Simulation summary

LDA predicts that MoW7 (space group P4/mmm) has a V/N of 15.5 Å³/atom.

r2SCAN gives defect chalcopyrite Ga₂HgS₄ a V/N of 22.9 Å³/atom. When it is measured, the volume is 22.21 Å³/atom (diffraction).

PET-OMat-S (machine-learned potential) predicts that NbAs₂ (niobium arsenide) (space group C2/m, No. 12) (ε_biax = +2.4% in the (001) plane) has a V/N of 19.2 Å³/atom. As measured, unstrained NbAs2 (C2/m) has a volume of 18.01 Å³/atom (295 K, diffraction).

r2SCAN+D3(BJ)-ATM predicts that intermetallic Mg₂Pt₂ZnIn (space group P4̄m2, No. 115) (at a pressure of 8 GPa) has a V/N of 18.2 Å³/atom.

HSEsol gives intermetallic PtPdAuGa (space group P4mm, No. 99) a V/N of 14.9 Å³/atom.

SevenNet-l3i5 (machine-learned potential) predicts that AgCuFe₂O₄ (silver copper iron oxide) (space group P6̄m2, No. 187) has a V/N of 12.4 Å³/atom.

PBEsol predicts that KBiSe₂ (potassium bismuth selenide) (space group P4/mbm, No. 127) has a V/N of 27.7 Å³/atom. Experimentally, KBiSe2 (R-3m) has a volume of 30.22 Å³/atom (298 K, diffraction).

SOGGA predicts that intermetallic Ca₃Ni₈Cd (space group R3m, No. 160) (at a pressure of 5 GPa) has a V/N of 13.6 Å³/atom.

PET-OMAD-S (machine-learned potential) gives ordered Mg₀.₂₅Zn₀.₇₅Se (space group P4̄3m, No. 215) a V/N of 23.3 Å³/atom.

r2SCAN+rVV10 predicts that C10H16N2O8Pd (space group P1) (at 1 GPa) has a V/N of 7.9 Å³/atom. In experiments on C10H16N2O8Pd (P1) at ambient pressure, the volume is 8.65 Å³/atom (200 K, diffraction).

PBEsol gives Ga7P2As3Sb2 (space group Cm) a V/N of 23.4 Å³/atom.

PET-MAD-S 1.6 (machine-learned potential) predicts that ordered Ba₀.₅Sr₀.₅TiO₃ (space group P4mm, No. 99) has a V/N of 12.4 Å³/atom.

r2SCAN gives intermetallic NpNi₂ (space group R3̄m, No. 166) a V/N of 14.6 Å³/atom. When NpNi2 (Fd-3m) is measured, the volume is 14.90 Å³/atom (diffraction).

r2SCAN+D3(BJ) predicts that As₂BGa₂P (space group Imm2, No. 44) has a V/N of 18.5 Å³/atom.

r2SCAN predicts that Li₂SSnTe₂ (space group P3m1, No. 156) has a V/N of 24.1 Å³/atom.

PBEsol predicts that Ba₂Mg₂Sb₃ (barium magnesium antimonide) (space group C2/m, No. 12) (+0.5% [001] uniaxial strain) has a V/N of 33.4 Å³/atom.